Computed values

Formula	Symmetry	System	measured	Functional	Remark	Result
LiSrAl3N4	P-1	-	-	rVV10	-	volume 11.8 Å³/atom
Nb4AlC3	P63/mmc	-	a = 3.13, c = 24.121 Å (powder, X-ray diffraction)	revPBE+D3	-	lattice constant a 3.104 Å; lattice constant c 23.932 Å
B1 CaS	-	using the r2SCAN-rVV10 relaxed structure	-	r2SCAN	of the electrons alone, at long wavelengths	refractive index 2.15; birefringence 0.000
Re2C	P63/mmc	-	-	r2SCAN+D4	-	energy of formation -0.10 eV/atom
AsSeI	P21/c	-	volume = 30.09 Å³/atom (diffraction)	BEEF-vdW	it relaxed far from the starting structure	volume 36.8 Å³/atom
KAg2SbS3	P-1	structure relaxed at the r²SCAN level	-	CAM-B3LYP	-	calculated band gap 5.29 eV
TiOBr	Pmmn	-	a = 3.487, b = 3.787, c = 8.529 Å (diffraction, on the paper's own axes)	revTPSS	it relaxed far from the starting structure	lattice constant a 3.384 Å; lattice constant b 4.081 Å; lattice constant c 9.752 Å
double perovskite Cs2NaFeCl6	Fm-3m	-	highest zone-centre phonon = 299.7 cm⁻¹ (single crystal, 110 K, polarised Raman scattering)	revPBE	without LO-TO splitting	top optical phonon 251 cm-1
zircon-type YbVO4	-	-	a = 7.034, c = 6.243 Å (tetragonal)	r2SCAN+D3	-	lattice constant a 7.018 Å; lattice constant c 6.215 Å
rock-salt ZrN	Fm-3m	-	C44 = 138 GPa (rock salt)	r2SCAN0	-	elastic constant C33 592 GPa; elastic constant C44 135 GPa; elastic constant C66 135 GPa
CsBa2SnS4Cl	P21/c	-	-	vdW-DF2	-	calculated least direct gap 2.17 eV
cubic FeS2	-	-	longitudinal speed of sound = 8.1 km/s (pyrite), transverse speed of sound = 5.05 km/s (pyrite), Debye temperature = 645 K (from Debye-type fit to thermal expansion)	revPBE	-	longitudinal speed of sound 8.03 km/s; transverse speed of sound 5.12 km/s; Debye temperature 702 K